Simulation summary

chalcopyrite silver gallium disulfide [I$\bar{4}$2d] by MACE-MPA-0 (machine-learned potential) -> Hill shear modulus 18.83 GPa, Young's modulus E in the Hill approximation 50.88 GPa, elastic tensor component C$_{11}$ 72.75 GPa, elastic tensor component C$_{12}$ 52.75 GPa, elastic tensor component C$_{13}$ 49.29 GPa, elastic tensor component C$_{33}$ 66.54 GPa [measured: shear modulus = 19 GPa, Young's modulus = 52 GPa, C11 = 87.9 GPa (tetragonal, single crystal, 298 K), C12 = 56 GPa (average of published measurements), C13 = 59.2 GPa (tetragonal, single crystal, 298 K), C33 = 75.8 GPa (tetragonal, single crystal, 298 K)]
Bi$_3$As [Cm] by PET-OMat-S (machine-learned potential) -> Hill shear modulus 14.89 GPa, Young's modulus E in the Hill approximation 39.47 GPa, Poisson's ratio (Voigt–Reuss–Hill average) 0.325, speed of sound (longitudinal, polycrystalline) 2.547 km/s, S-wave velocity of the polycrystalline material 1.297 km/s, θ$_D$ from elastic constants 135.0 K